AlN (F-43m), (110) surface, 9.3 Å film by RPBE → E_vac − E_VBM 5.52 eV [experiment: AlN (P63mc): ionisation energy 9.5 eV (air-exposed epitaxial film, unchanged after sputter and anneal, synchrotron ARUPS)]
rhombohedral MoS2, 2D slab, 1L nanosheet by DFT-LDA → E_vac − E_VBM 6.04 eV [experiment: MoS2 (2H monolayer, P63/mmc): ionisation energy 6.02 eV (monolayer, UPS)]
KAlF4 (100) (I-4m2, tetragonal), t_film = 7.3 Å by DFT-LDA → E_vac − E_VBM 9.38 eV
LaAuO2 (11-20) (R-3m, rhombohedral), t_film = 7.8 Å by PBEsol+D3 → E_vac − E_VBM 4.01 eV
Y2O3 (0001) (R-3c, rhombohedral), t_film = 5.0 Å by DFT (PBEsol) → E_vac − E_VBM 3.41 eV
InGaS3 (11-20) (R3c, rhombohedral), t_film = 12.7 Å by optB88-vdW → E_vac − E_VBM 6.81 eV
BaCaGa4P4 (P-3m1), (11-20) surface, 3.9 Å film by DFT (PBE) → E_vac − E_VBM 3.34 eV
monoclinic LiYO2 (010), t_film = 9.1 Å by DFT (PBE) → E_vac − E_VBM 4.60 eV
Ga2AlP3 (100) (Imm2, orthorhombic), t_film = 5.8 Å by SCAN → E_vac − E_VBM 5.77 eV
Ga2AlAs3 (100) (Imm2, orthorhombic), t_film = 10.2 Å by HSE06@PBE → E_vac − E_VBM 5.44 eV
ordered CdS0.5Te0.5 (11-20) (P3m1, trigonal), t_film = 8.6 Å by PBE+D3(BJ) → E_vac − E_VBM 5.48 eV
chalcopyrite AgGaSe2 (I-42d), (110) surface, 4.2 Å film by HSE06@PBE → E_vac − E_VBM 6.67 eV
ZrGeO4 (I-4m2), (100) surface, 7.7 Å film by DFT (PBEsol) → E_vac − E_VBM 6.60 eV
β-Ga2O3 (C2/m), (100) surface, 11.9 Å film by HSE06@PBE → E_vac − E_VBM 8.39 eV
PbCdTe2 (11-20) (R-3m, rhombohedral), t_film = 4.4 Å by r2SCAN meta-GGA → E_vac − E_VBM 5.06 eV
ordered Sb2Se0.5Te2.5 (010) (C2/m, monoclinic), t_film = 4.2 Å by r2SCAN meta-GGA → E_vac − E_VBM 5.00 eV